{"compound": "Fe8GaGe2", "space_group": "Immm, orthorhombic", "method": "DFT (r2SCAN)", "incompressibility [GPa]": 130}
{"compound": "W2Mn3Au", "space_group": "P6_3/mmc, hexagonal", "method": "MACE-MPA-0 (machine-learned potential)", "incompressibility [GPa]": 259}
{"compound": "lead telluride (PbTe)", "space_group": "P6_3/mmc, hexagonal", "system": "initially NiAs-type", "expt.": "PbTe (6-coordinated, Fm-3m): bulk modulus 38.9 GPa", "method": "DFT (LDA)", "incompressibility [GPa]": 47}
{"compound": "GdNiGa4Ge2", "space_group": "R-3m, rhombohedral", "method": "MACE-MPA-0 (machine-learned potential)", "incompressibility [GPa]": 68}
{"compound": "Fe2CoNi", "space_group": "P4/mmm, tetragonal", "method": "EAM (force field)", "remark": "doubtful: it relaxed to a cell whose proportions differ from the given one's by over 8%", "incompressibility [GPa]": 157}
{"compound": "MgMoN2", "space_group": "P3m1", "system": "P3m1 order with 25% unlike pairs", "method": "PET-OMAD-S (machine-learned potential)", "incompressibility [GPa]": 228}
{"compound": "uranium diantimonide (USb2)", "space_group": "P4/nmm, tetragonal", "expt.": "bulk modulus 68.7 GPa (tetragonal anti-Cu2Sb type, 300 K, powder X-ray diffraction in diamond anvil cell)", "method": "MACE-MPA-0 (machine-learned potential)", "incompressibility [GPa]": 76}
{"compound": "CaCdGa3", "space_group": "I-4m2, tetragonal", "method": "PET-MAD-S 1.6 (machine-learned potential)", "incompressibility [GPa]": 55}